Simulation summary

At the EAM (force field) level, D022 TaPd3 (I4/mmm, No. 139) (+2.4% uniaxial strain along [100]) shows a mean atomic volume of 16 Å³ per atom. In the lab, unstrained TaPd3 (I4/mmm) shows a volume of 15.01 Å³/atom (diffraction).

At the r²SCAN+D3(BJ) level, GeF4 (C2/c) (+1% biaxial strain in the (010) plane) shows an E_strain of 0.216 meV atom⁻¹ and an average in-plane stress (tensile positive) of 0.240 GPa.